Calculations on ScAl2 (No. 191) with MS0 yield a theoretical E_gap of 0.0 eV. When ScAl2 (C15 (Cu2Mg type), Fd-3m) is measured, the band gap is 0 eV (a metal, no gap).

With DFT (LDA), we obtain for Sc2B (No. 164) a theoretical E_gap of 0.0 eV.

With LAK, we obtain for Mg3ZnSe4 (P4/mmm) a theoretical E_gap of 0.9 eV.

With DFT-PBEsol, we obtain for La2Tl2SSe3 (No. 156) a theoretical E_gap of 1.6 eV.

Calculations on ZnS (No. 156) ((11-20) biaxial strain, ε∥ = +2%, ε⊥ = 0) with r2SCAN+rVV10 yield a theoretical E_gap of 2.5 eV. Experimentally, unstrained ZnS (F-43m) has a band gap of 3.7 eV (295 K, optical transmission).

With TM, we obtain for La3YO8 (Cm) (on the lattice of YLu3O8) a theoretical E_gap of 3.4 eV.

With DD-r2SCANH, we obtain for SrAl4O7 (C2/c) (-1% uniaxial strain along [010]) a theoretical E_gap of 7.8 eV. Measurements on SrAl4O7 (C2/c) find an optical gap of 5.11 eV (powder, doped with 15% Dy3+, combustion synthesis, UV absorption).

Calculations on MoPd5 (No. 189) with AM05 yield a theoretical E_gap of 0.0 eV.

Calculations on post-perovskite CaSnO3 with hybrid DFT (HSE06) yield a theoretical E_gap of 4.3 eV. In experiments on CaSnO3 (orthorhombic perovskite, Pnma), the band gap is 4.4 eV.

Calculations on SrK2S2 (No. 164) with rev-vdW-DF2 yield a theoretical E_gap of 2.5 eV.

Calculations on GaAsO4 (No. 20) (at the lattice parameters of GaPO4) with vdW-DF2 yield a theoretical E_gap of 2.6 eV.

With RS-DDH, we obtain for Be2SnGeAs4 (No. 82) ((001) biaxial strain, ε∥ = +2%, ε⊥ = 0) a theoretical E_gap of 1.1 eV.

With HSEsol, we obtain for Mg4ZnCd3Hg4 (No. 215) (at the lattice parameters of Mg4ZnCd3In4) a theoretical E_gap of 0.0 eV.

Calculations on Zr3HfCN3 (No. 99) with MS1 yield a theoretical E_gap of 0.0 eV.

With hybrid DFT (HSE06), we obtain for BaAsF (No. 63) (+1% isotropic strain within the (001) plane) a theoretical E_gap of 0.0 eV.

With hybrid DFT (HSE06), we obtain for Al5As2Sb3 (No. 166) (-2% isotropic strain within the (11-20) plane) a theoretical E_gap of 0.0 eV.

With hybrid DFT (HSE06), we obtain for La2NiTe (No. 166) (at the lattice parameters of La2PtTe) a theoretical E_gap of 0.0 eV.

Calculations on GeSbTe3 (P21/m) (at 1 GPa) with hybrid DFT (HSE06) yield a theoretical E_gap of 0.0 eV.

Calculations on Ga3AlPAs3 (No. 156) with r2SCANh yield a theoretical E_gap of 1.8 eV.

With hybrid DFT (HSE06), we obtain for LiAgSc2Te4 (No. 82) a theoretical E_gap of 2.3 eV.

Calculations on LaAlTe2 (No. 6) (uniaxially strained by -2.4% along [001]) with GW (G0W0@r2SCAN) yield a theoretical E_gap of 0.8 eV.

With HISS, we obtain for Cu2CdHfSe2Te2 (No. 42) (+1% isotropic strain within the (001) plane) a theoretical E_gap of 1.9 eV.

With PBEsol+SOC, we obtain for ScGe2 (No. 63) (uniaxial [001] strain of +3.6%, laterally clamped) a theoretical E_gap of 0.0 eV. Experiment gives unstrained ScGe2 (Cmcm) a band gap of 0 eV (a metal, no gap).

With r2SCAN+rVV10, we obtain for Ca2Au2SeTeF2 (No. 99) a theoretical E_gap of 0.6 eV.